Ga₄PAsSb₂ (space group No. 156) | HSE06 | calculated Eg: 0.00 eV
TaCuAl (space group No. 38), at a pressure of 2 GPa | BLYP | calculated Eg: 0.00 eV
elpasolite Cs2NaLuCl6 (space group Fm-3m) | PBEsol | calculated Eg: 5.36 eV
MgZn2O3 (space group Cm), Cm order with 44% unlike pairs | PBE0@PBE | calculated Eg: 3.78 eV [experiment: MgZn2O3 (alloy, P63mc): band gap 3.99 eV (film, optical transmission)]
In5NP3As (space group Cm) | PBE | calculated Eg: 0.00 eV
Pb₃F₅I (space group No. 36), shear strain of +2.4% between the [010] and [100] directions | HSE06@PBE | calculated Eg: 3.88 eV
W₂SSe₂Te (space group No. 156), P3m1 configuration, 17% heteroatomic pairs | HSEsol (remark: doubtful: a label or description may not fit the structure that was computed) | calculated Eg: 0.41 eV
Hf₂Zr₃CN₄ (space group No. 107), uniaxial strain ∥ [110]: +2%, transverse dimensions constant | PBE | calculated Eg: 0.00 eV
HfTiZr₂O₈ (space group No. 21) | HSE06 | calculated Eg: 4.66 eV
Mg₃SSe₂ (space group No. 156) | rev-vdW-DF2 | calculated Eg: 2.52 eV
coesite (SiO₂) | PBE+D3(BJ) | calculated Eg: 5.67 eV [experiment: SiO2 (amorphous, fused silica): band gap 9.0 eV (298 K)]
RuBiO₃ (space group No. 221) | PW91 | calculated Eg: 0.00 eV
Y2ScAlO6 (space group P4/mmm) | HSE06 | calculated Eg: 3.87 eV
LuFe2O4 (space group C2/m) | PW91 (remark: doubtful: the gap is so narrow that the bands may be crossed or inverted) | calculated Eg: 0.04 eV [experiment: LuFe2O4 (R-3m): band gap 0.5 eV (optical spectroscopy)]
Cu₃TeS₃Cl (space group No. 160), -0.8% biaxial strain parallel to (101̄0) | r2SCAN0 | calculated Eg: 2.57 eV
ZnGa₂S₂Se₂ (space group No. 35) | PBE | calculated Eg: 1.12 eV
Na₅NiSO₂ (space group No. 123), +1% biaxial strain parallel to (100) | PBE | calculated Eg: 0.00 eV
LaYAl2O6 (space group R32), +2.4% uniaxial strain along [11-20] | vdW-DF-cx (remark: doubtful: the cells may differ in a second way, such as a distortion that only some of them made, so their differences needn't come from the stated change) | calculated Eg: 4.26 eV
FeSbO₄ (space group No. 65) | HSE06 | calculated Eg: 3.20 eV
ZnO | HSE06@PBE | calculated Eg: 2.57 eV [experiment: band gap 3.2 eV (bulk)]
orthorhombic La₂TiO₅, -1% biaxial strain parallel to (010) | r2SCAN0 | calculated Eg: 6.28 eV
HfZr₂GeO₈ (space group No. 38) | PBEsol | calculated Eg: 2.49 eV
Te₂O₃Se₃ (space group No. 35), at a pressure of 4 GPa | PBEsol | calculated Eg: 0.00 eV
Al2AsSb (space group R3m), +4.5% shear strain between [1-100] and [0001] | HSE06@PBE | calculated Eg: 1.16 eV